Task: estimate the r²SCAN result for ScTaC₂ (#227).
Answer: calculated band gap 0.00 eV

Q: What does GGA-PBEsol give for pyrite-type CdS₂ (#205) (ε_[111] = +3%, uniaxial)?
A: The calculated band gap is 1.00 eV.

Q: What does LDA give for In₇GaTeSe₇ (#156) (+1.5% shear, axes [112̄0] and [11̄00])?
A: The calculated band gap is 0.00 eV.

Task: estimate the GGA-PBEsol result for AlCu₂InO₄ (#164).
Answer: calculated band gap 0.68 eV

Q: What does GGA-PBE give for CdAl₂GeO₆ (#146) (+0.75% shear, axes [11̄00] and [112̄0])?
A: The calculated band gap is 2.51 eV.

When SiO2 (phase not stated) is measured, the band gap is 9.0 eV (300 K).
Q: What does HSE give for beta-quartz silica?
A: The calculated band gap is 7.48 eV.

Q: What does PW91 give for ZrTaGe₂ (#25) (lattice fixed to that of TiTaGe₂)?
A: The calculated band gap is 0.00 eV.

Q: What does B3LYP give for Mg₃STe₂ (#119)?
A: The calculated band gap is 3.33 eV.

Q: What does GGA-PBE give for SnGeSiN4 (Pm) (-1% biaxial strain in the (100) plane)?
A: The calculated band gap is 1.44 eV.

In experiments on Zn0.8Mg0.2O (alloy, wurtzite, P63mc), the optical gap is 3.75 eV (film, 300 K, nominal composition, Mg fraction 0.1725 by EDX, Tauc plot of absorption).
Q: What does r²SCAN give for MgZn₄O₅ (#12) (ε_[001] = +2.25%, uniaxial)?
A: The calculated band gap is 2.00 eV.

Task: estimate the r²SCAN0 result for KAuO2 (Cmcm).
Answer: calculated band gap 4.22 eV

Task: estimate the GLLB-SC result for a sheet of MoS2.
Answer: calculated band gap 2.46 eV

Task: estimate the RPBE result for a free-standing 2D crystal of GeSb₂SeTe₃ (biaxial in-plane strain ε = +1.2%).
Answer: calculated band gap 0.17 eV

Q: What does GGA-PBE give for Al₃GaP₄ (#215) (ε_[001] = +0.75%, uniaxial)?
A: The calculated band gap is 1.63 eV.

Task: estimate the revPBE result for Al3P2As (Imm2).
Answer: calculated band gap 1.60 eV

Q: What does LDA (VWN) give for MnRhCd₂ (#225) (at 6 GPa)?
A: The calculated band gap is 0.00 eV.

As measured, WMoS2Se2 (alloy, P63/mmc) has an optical gap of 1.74 eV (nanostructure, UV-Vis absorbance).
Q: What does GFN1-xTB (tight binding) give for WMoS2Se2 (P3m1) (-1.5% biaxial strain in the (0001) plane)?
A: The calculated band gap is 1.22 eV.

Task: estimate the PBE+D3(BJ) result for AuAl₃ (#225).
Answer: calculated band gap 0.00 eV

Measurements on HfO2 (phase not stated) find a band gap of 5.9 eV.
Task: estimate the HSE result for cubic HfO2 (Fm-3m).
Answer: calculated band gap 5.32 eV

Q: What does GGA-PBE give for Si3C2Ge (P3m1) (at 20 GPa)?
A: The calculated band gap is 0.00 eV.

In the lab, unstrained NiS (hexagonal NiAs-type, low-temperature phase, P63/mmc) shows a band gap of 0.15 eV (single crystal, optical reflectivity).
Q: What does GGA-PBE give for alpha-nickel(II) sulfide (#194) (+3.6% shear, axes [112̄0] and [11̄00])?
A: The calculated band gap is 0.00 eV.

Task: estimate the PBE0 result for Hf3TiO8 (P-4m2) (at 12 GPa).
Answer: calculated band gap 4.60 eV

In experiments on Bi2Te2S (R-3m), the band gap is 0.22 eV (polycrystal, from the Seebeck coefficient against temperature).
Task: estimate the HSEsol result for Bi2Te2S (R-3m).
Answer: calculated band gap 0.39 eV

Task: estimate the r²SCAN result for a free-standing 2D crystal of PdTaVS₆.
Answer: calculated band gap 0.00 eV

Q: What does GW (G0W0 from PBEsol) give for WMoSSe₃ (#8) (+3.6% shear, axes [010] and [100]) (remark: doubtful: the k-points may have missed a band edge, or a crossing of bands)?
A: The calculated band gap is 1.14 eV.

Q: What does WC give for Cu₂CN₂ (#139) (biaxial ε∥ = -0.75%, (100) plane)?
A: The calculated band gap is 0.31 eV.

Task: estimate the HSE06@PBE result for InBN2 (R3m) (at 2.5 GPa).
Answer: calculated band gap 1.93 eV

Q: What does WC give for ScAlAs2 (P3m1) (at 4 GPa)?
A: The calculated band gap is 1.42 eV.

Q: What does r²SCAN+rVV10 give for InAlBN3 (P3m1)?
A: The calculated band gap is 1.41 eV.

Task: estimate the GGA-PBE result for Ga₂ScN₃ (#186) (ε_[112̄0] = +1.6%, uniaxial).
Answer: calculated band gap 1.99 eV

Task: estimate the WC result for AlInO₃ (#161).
Answer: calculated band gap 2.40 eV

Task: estimate the HSE06@PBE result for Mg₃ZnO₄ (#8).
Answer: calculated band gap 4.21 eV